Simulation summary

monoclinic Cu2HfSe5Sr2 in No. 12 / PET-MAD-S 1.6 (machine-learned potential) / E_f: -1.5 eV per atom
MnPt2Ga in P4/mmm / BLYP (remark: not the ground state; doubtful: it includes the strain energy of another functional's geometry) / E_f: -0.4 eV per atom
Zn2SnSe4 in I-42m / r²SCAN+D3(BJ) / E_f: -0.6 eV per atom
orthorhombic Cu2Ti in No. 63 / AM05 (remark: doubtful: it includes the strain energy of another functional's geometry) / E_f: -0.1 eV per atom
NiCo2Ge2 in P3m1 / LDA / E_f: -0.3 eV per atom
Sr2CaRuO6 in I4/m / LDA (remark: doubtful: it includes the strain energy of another functional's geometry) / E_f: -2.5 eV per atom
tetragonal HfS4Sr2 in No. 139 / LDA / E_f: -2.1 eV per atom
LaPdTe in P-6m2 / r2SCAN / E_f: -1.3 eV per atom
orthorhombic Al4Pd2Zn in No. 65 / r²SCAN+SOC / E_f: -0.5 eV per atom
tetragonal As3Cd2CsMg2 in No. 99 / PBEsol / E_f: -0.4 eV per atom
rhombohedral Lu3S2 in No. 166 / PET-OMat-S (machine-learned potential) / E_f: -1.5 eV per atom
tetragonal AgLuPd2 in No. 123 / r²SCAN+D3(BJ)-ATM+SOC / E_f: -0.7 eV per atom
monoclinic La2O7Zr2 in No. 12 / PBEsol / E_f: -3.5 eV per atom; vs expt.: La2O7Zr2 (Fd-3m): formation enthalpy -4102 kJ/mol (powder, 298 K, high-temperature oxide melt drop solution calorimetry)
Cd3GeN in Pm-3m / r2SCAN / E_f: 0.5 eV per atom
rhombohedral InNZr2 in No. 160 / MS-B86bl / E_f: -1.1 eV per atom
tetragonal As2CsMg4P in No. 123 / PBEsol / E_f: -0.7 eV per atom
TiMnSn2O8 in Immm / LDA (remark: doubtful: it includes the strain energy of another functional's geometry) / E_f: -2.2 eV per atom
Cu2CdSnS2Te2 in C2 / PBEsol / E_f: -0.3 eV per atom
tetragonal AuO2Rb5Te in No. 123 / HSE06 / E_f: -1.0 eV per atom
trigonal S2TeY2 in No. 164 / PBEsol / E_f: -1.9 eV per atom
L12 Ni3Ti / RPA@PBEsol (remark: doubtful: it includes the strain energy of another functional's geometry) / E_f: -0.4 eV per atom; vs expt.: Ni3Ti (hexagonal, P63/mmc): formation enthalpy -33.5 kcal/mol (298 K)
YNbO4 in Cmmm / r2SCAN / E_f: -3.3 eV per atom
L12 Pt3Sn in Pm-3m / PET-MAD-S 1.6 (machine-learned potential) / E_f: -0.4 eV per atom; vs expt.: formation enthalpy -200 kJ/mol (give or take 0.022, at 298 K, by direct calorimetry)
cubic O2Sc6SiSn in No. 225 / r2SCAN / E_f: -1.6 eV per atom